First-principles data

Ni4In3 (I4/mmm)
functional: MACE-MPA-0 (machine-learned potential)
remark: doubtful: it relaxed to a cell whose proportions differ from the given one's by over 8%
lowest optical-branch frequency at the BZ center (negative for an imaginary mode): 49.60 cm^-1

MgCdZn2TeSe3 (Pm)
functional: hybrid DFT (HSE06)
computed band gap Eg: 1.30 eV

La2PtP2 (P63/mmc), with the lattice vectors of La2PtAs2
functional: DFT (r2SCAN)
density of states within about 0.2 eV of the Fermi energy: 0.147 states/eV per atom

Al2NP (R3m)
functional: AK13
remark: doubtful
hole eff. mass (directional harmonic avg.): 0.454 m₀

MgHg2ZnO4 (Pmm2)
functional: PBEsol+D3
density of states within about 0.2 eV of the Fermi energy: 0.127 states/eV per atom

Fe3CoAl4 (P4/mmm)
functional: DFT (PBEsol)
net spin moment: 0.22 Bohr magnetons per atom

BaNa2GeSSe3 (Cm), (001)-plane biaxial strain: -1%
functional: hybrid DFT (HSE06)
lattice parameter a: 7.989 Å
lattice parameter b: 10.69 Å
c lattice constant: 6.445 Å
ρ_calc: 3.994 g/cm3
mean nearest-neighbour (NN) spacing: 2.518 Å
shortest center-to-vertex distance in the Se coordination polyhedron: 2.357 Å

Ru3CoAgAl4 (Fmm2), (001) in-plane biaxial strain of +3.6%, no out-of-plane cell relaxation
functional: DFT (PBEsol)
remark: doubtful: the average over energy may be far from the value at the Fermi level itself, and can even change the other way
density of states within about 0.2 eV of the Fermi energy: 0.770 states/eV per atom

L12 Pd3Sn (Pm-3m)
functional: LAK
mean atomic volume: 17.2 Å3/atom
experiment: volume = 15.71 Å³/atom (diffraction)

IrTi7 (Fmmm)
functional: EV93
density of states within about 0.2 eV of the Fermi energy: 1.716 states/eV per atom

FrK2AgAu2Sb2 (C2/m)
functional: DFT (r2SCAN)
median optical transition energy: 3.114 eV

Sn3Pb6Si5 (R3m)
functional: PET-MAD-S 1.6 (machine-learned potential)
formation enthalpy: 0.33 eV/atom

V2Al5Fe (Cmmm), at p = 2.5 GPa
functional: DFT (r2SCAN)
density of states within about 0.2 eV of the Fermi energy: 0.288 states/eV per atom
spin polarisation in the vicinity of the Fermi level: -76.76 %
maximum local spin moment: 2.834 Bohr magnetons

Au7Pt2 (P-31m)
functional: SevenNet-l3i5 (machine-learned potential)
elastic tensor component C44: 17.78 GPa
ν_VRH: 0.425
longitudinal sound speed in the polycrystalline material: 3.167 km s⁻¹
transverse elastic wave velocity in the polycrystal: 1.141 km s⁻¹
Debye temperature ΘD from the average sound velocity: 148.9 K

VOI (P2/c)
functional: rVV10
Hill shear modulus: 26.91 GPa
Young's modulus E in the Hill approximation: 67.40 GPa
highest zone-center phonon frequency of the computed cell: 532.8 cm^-1
maximum local spin moment: 1.395 Bohr magnetons
ν_VRH: 0.253

carbon dioxide-III
functional: PBEsol+D3
hole eff. mass (directional harmonic avg.): 2.422 m₀

CdLa2MnO6 (R-3)
functional: r²SCAN+rVV10
mean atomic volume: 12.8 Å3/atom

C6H5ClN2 (P-1)
functional: HSE06+D3
mean atomic volume: 11.7 Å3/atom
experiment: volume = 12.61 Å³/atom (123 K, diffraction)

SnGe3STeSe2 (Pm), Pm-type order, 46% pairs of dissimilar atoms
functional: DFT (PBEsol)
lattice parameter a: 4.096 Å
lattice parameter b: 7.990 Å
c lattice constant: 5.728 Å
ρ_calc: 5.795 g/cm3
mean nearest-neighbour (NN) spacing: 2.640 Å

Pr2CuN3 (Immm)
functional: DFT (PBEsol)
mean atomic volume: 12.9 Å3/atom

PdAg2CuIn2 (P3m1)
functional: DFT-LDA
density of states within about 0.2 eV of the Fermi energy: 0.261 states/eV per atom

NbWSe5 (P21/m), +1.6% biaxial strain in the (100) plane
functional: TM
density of states within about 0.4 eV of the Fermi energy: 0.202 states/eV per atom

Cs2KRhCl6 (Fm-3m)
functional: DFT (r2SCAN)
mean atomic volume: 30.1 Å3/atom

ScLuAl2O6 (P-3m1)
functional: hybrid DFT (HSE06)
computed band gap Eg: 5.68 eV

YHI2 (P63/mmc)
functional: r²SCAN-L
conduction-band effective mass: 0.83 m₀

Co2Cu4AgPt (Pmm2)
functional: EAM (force field)
remark: without LO-TO splitting
top zone-centre optical mode: 266 cm^-1

MoMn3Se4 (P-43m)
functional: rSCAN
remark: doubtful
computed band gap Eg: 0.00 eV

AgBSi4N4 (P-43m)
functional: BLYP
remark: doubtful: the cell is unstable against strain in DFT
elastic tensor component C11: 28.95 GPa
elastic tensor component C12: 28.08 GPa
elastic tensor component C44: -11.57 GPa

NaSrSb (P63/mmc)
functional: SCAN+rVV10
remark: doubtful: the gap is so narrow that the bands may be inverted
hole eff. mass (directional harmonic avg.): 0.122 m₀

FeCo8 (I4/mmm), +1.6% strain along [100], no Poisson relaxation
functional: DFT (PBEsol)
density of states within about 0.2 eV of the Fermi energy: 1.059 states/eV per atom
spin polarisation in the vicinity of the Fermi level: -70.47 %
maximum local spin moment: 2.572 Bohr magnetons
σ (uniaxial, tension positive): 6.064 GPa

Ni12In2AlGa (I4/mmm), -2.4% biaxial strain in the (001) plane
functional: PET-OMat-S (machine-learned potential)
mean atomic volume: 12.0 Å3/atom

Sr2Cd3ZnGa4 (P-4m2)
functional: PET-OMat-S (machine-learned potential)
lowest optical-branch frequency at the BZ center (negative for an imaginary mode): 17.96 cm^-1